Calculated properties

Li4MgP2 (R-3m, no. 166); DFT-HSE06; calculated band gap 1.33 eV
MgCdSn2O6 (R3, no. 146); a calculation of effective masses (r2SCAN on HSE06's structure, without spin-orbit coupling); smallest principal effective mass of holes 3.18 m₀; effective hole mass mh* along the direction of largest mass 6.43 m₀; separation ΔE between the top valence band and the next lower band at the hole band edge 0.07 eV; minimum CB to CB+1 separation ΔE_min around the CBM 3.87 eV; smallest energy separation to the next band among states near the valence band maximum 0.00 eV
Ti6PdAl (Pm-3, no. 200); r2SCAN+rVV10; D_calc 5.37 g/cm3; signed distance to the hull of all other phases (positive above) 35 meV/atom; crystal binding energy relative to isolated atoms 4.99 eV per atom; density of states at the Fermi level 0.95 per eV per atom
PrCu2In (Fm-3m, no. 225); DFT-r2SCAN; D_calc 8.16 g/cm3; signed distance to the hull of all other phases (positive above) 47 meV/atom; density of states at the Fermi level 0.32 per eV per atom
YbGa3 (I4/mmm, no. 139); DFT-r2SCAN; E_f -0.35 eV per atom
Ti4MoSb (P3m1); DFT-r2SCAN; site magnetic moment (max.) 1.05 Bohr magnetons; magnetisation μ0M 0.00 T; spin polarization ratio at the Fermi energy (absolute value) 0.0 %; energy gain of the FM state over the most stable alternative spin configuration -18 meV per magnetic atom
Sr2YSbO6 (Fm-3m, no. 225); DFT-HSE06; calculated direct gap Eg^dir 5.58 eV
HfIr2B2C (I4/mmm); DFT-r2SCAN; net magnetic moment μ 0.00 μB per atom
NbGe2 (P6222); a learned potential, Reuss's bound at 300 K, on a structure that the potential relaxed and DFT didn't; KR (300 K, MLIP) 147.6 GPa
AuSb8Te (R-3m, no. 166); r2SCAN, from the optical spectrum; Drude plasma frequency 7.32 eV
Ge2SiO6 (C2, no. 5); DFT-r2SCAN; net magnetic moment μ 0.00 μB per atom
KCu2TaS4 (Ama2); r2SCAN+rVV10; m*_DOS,e 3.66 m₀; effective electron mass mn* in the direction of lowest mass 1.02 m₀; electron effective mass in the heaviest direction 32.51 m₀; CB to CB+1 separation ΔE at the CBM k-point 0.34 eV; valence-band DOS effective mass 2.11 m₀; smallest principal effective mass of holes 0.67 m₀
titanium dioxide (Cmmm, no. 65); DFT-r2SCAN; optical dielectric constant 6.59; minimum optical vibrational frequency -365 1/cm; max. Gamma-point phonon frequency (incl. LO/TO splitting) 872 1/cm; refractive index for light polarised along the slowest principal axis 2.70; largest principal Born effective charge of Ti 10.09 e [experiment: TiO2 (rutile, P42/mnm): electronic permittivity 7 (single crystal, direction not clearly stated)]
copper barium tin selenide (Ama2, no. 40); DFT-HSE06; calculated direct gap Eg^dir 1.57 eV [experiment: band gap 1.72 eV (orthorhombic)]
RaBaBi (I4/mmm, no. 139), wavelength: 633, thickness: 10; r2SCAN+rVV10; smallest principal value of ħω_p 0.77 eV; intermediate-to-maximum principal plasma frequency ratio 1; reflectance at 633 nm 38 %; quasi-static Q_LSPR (−ε1/ε2) at 633 nm 0.00; color coordinate L* 70; CIELAB red–green component -2
Li2Ca2(CO3)3 (Amm2, no. 38); DFT-r2SCAN; volume per atom 11.4 Å³/atom
SrCaPt (F-43m, no. 216); r2SCAN+rVV10; net magnetic moment μ 0.00 μB per atom
Sr2InTaO6 (I4/m); DFT-HSE06; calculated direct gap Eg^dir 5.95 eV; calculated energy gap including spin-orbit interaction 5.92 eV; D_calc 7.03 g/cm3; signed distance to the hull of all other phases (positive above) 8 meV/atom [experiment: Sr2InTaO6 (P21/c): band gap 3.84 eV (powder, diffuse reflectance)]
ScHfN2 (P4/mmm, no. 123); DFT-r2SCAN; smallest principal value of ħω_p 6.71 eV; flat-surface solar absorptance 24 %; quasi-static Q_LSPR (−ε1/ε2) at 633 nm 6.35; reflectance at 633 nm 90 %; reflectance difference between polarizations at 633 nm 6 points; intermediate-to-maximum principal plasma frequency ratio 1
RbGaO2 (Cmce); DFT-r2SCAN; D_calc 4.45 g/cm3; crystal binding energy relative to isolated atoms 4.31 eV per atom
LaSeBr (P21/c, no. 14); r2SCAN+rVV10; D_calc 5.15 g/cm3; signed distance to the hull of all other phases (positive above) 17 meV/atom; crystal binding energy relative to isolated atoms 5.12 eV per atom
Ba2ZrTiO6 (P4mm, no. 99); r2SCAN, of the electrons alone, at long wavelengths; index of refraction 2.198; Δn 0.078
Ba9V2O8(PO4)4 (P-3m1, no. 164); DFT-r2SCAN; D_calc 5.20 g/cm3; signed distance to the hull of all other phases (positive above) 4 meV/atom; crystal binding energy relative to isolated atoms 5.95 eV per atom
Hf3ZrPb2C2 (P3m1, no. 156); DFT-r2SCAN; volume per atom 18.1 Å³/atom